Relaxed structures from a DFT study of ZnO (P63mc) with Ce on 2.78% of the Zn sites (1.2×10²¹ cm⁻³); periodic array of neutral dopants, at the undoped r2SCAN lattice

They can include metastable forms, forms that only their symmetry keeps from distorting, and reference structures, such as a clean host or a free molecule. Many lattices were held, and may come from another functional.

A doped cell at another concentration (1 Ce, 16 O and 15 Zn atoms, net moment 1.1 μB), relaxed in r2SCAN on the undoped crystal's lattice:
32
Lattice="6.471 0 0 3.2355 5.604 0 0 0 10.4233" pbc="T T T"
Zn 3.225 1.889 0.001
Zn 6.481 1.889 0.001
Zn 4.853 4.667 0.003
Ce 8.089 4.694 0.023
O 3.254 1.868 1.964
O 6.453 1.868 1.964
O 4.853 4.645 1.965
O 8.089 4.664 2.268
Zn 1.618 0.929 2.558
Zn 4.853 0.986 2.725
Zn 3.283 3.7 2.718
Zn 6.423 3.7 2.718
O 1.618 0.932 4.517
O 4.853 0.938 4.665
O 3.239 3.731 4.661
O 6.467 3.731 4.661
Zn 3.203 1.848 5.194
Zn 6.504 1.848 5.194
Zn 4.853 4.704 5.191
Zn 8.089 4.669 5.241
O 4.853 4.706 7.149
O 3.201 1.852 7.152
O 6.505 1.852 7.152
O 8.089 4.679 7.262
Zn 4.853 0.992 7.681
Zn 3.276 3.714 7.677
Zn 6.43 3.714 7.677
Zn 1.618 0.932 7.826
O 4.853 1.141 9.661
O 3.382 3.663 9.656
O 6.324 3.663 9.656
O 1.618 0.931 9.807

A doped cell (1 Ce, 36 O and 35 Zn atoms, net moment 1 μB), relaxed in r2SCAN on the undoped crystal's lattice:
72
Lattice="9.7064 0 0 4.8532 8.406 0 0 0 10.4233" pbc="T T T"
Zn 6.427 1.945 0.011
Zn 9.751 1.945 0.011
Zn 4.882 4.606 0.016
Zn 11.295 4.606 0.016
Zn 6.55 7.47 0.013
Zn 9.627 7.47 0.013
O 3.235 1.866 1.949
O 6.487 1.852 1.977
O 9.69 1.852 1.977
O 4.85 4.688 1.983
O 8.089 4.668 1.954
O 11.327 4.688 1.983
O 6.451 7.463 1.979
O 9.727 7.463 1.979
O 12.942 7.47 2.205
Zn 1.625 0.937 2.592
Zn 4.846 0.937 2.592
Zn 3.235 3.725 2.593
Zn 6.478 3.737 2.593
Zn 9.7 3.737 2.593
Zn 8.089 6.529 2.593
Zn 8.089 0.982 2.73
Zn 4.894 6.511 2.729
Zn 11.283 6.511 2.729
O 1.627 0.94 4.559
O 4.844 0.94 4.559
O 3.235 3.725 4.561
O 6.476 3.741 4.559
O 9.701 3.741 4.559
O 8.089 6.533 4.558
O 8.089 0.938 4.683
O 4.853 6.539 4.683
O 11.324 6.539 4.683
Zn 3.235 1.868 5.211
Zn 6.436 1.887 5.198
Zn 9.741 1.887 5.198
Zn 4.851 4.634 5.197
Zn 11.327 4.634 5.197
Zn 8.089 4.671 5.195
Zn 6.502 7.494 5.197
Zn 9.675 7.494 5.197
Zn 12.942 7.475 5.294
O 3.235 1.866 7.188
O 6.435 1.886 7.165
O 9.742 1.886 7.165
O 4.847 4.636 7.165
O 11.331 4.636 7.165
O 8.089 4.671 7.169
O 6.499 7.495 7.166
O 9.678 7.495 7.166
O 12.942 7.478 7.343
Zn 8.089 1.027 7.701
Zn 4.926 6.496 7.703
Zn 11.251 6.496 7.703
Zn 1.625 0.938 7.815
Zn 4.846 0.938 7.815
Zn 3.235 3.726 7.813
Zn 6.476 3.743 7.798
Zn 9.702 3.743 7.798
Zn 8.089 6.532 7.796
O 8.089 1.183 9.695
O 5.049 6.426 9.698
O 11.129 6.426 9.698
O 1.601 0.923 9.801
O 4.87 0.923 9.801
O 3.235 3.746 9.797
O 6.481 3.753 9.768
O 9.697 3.753 9.768
O 8.089 6.52 9.765
Zn 3.235 1.864 10.403
Zn 8.089 4.67 10.406
Ce 12.942 7.482 10.375
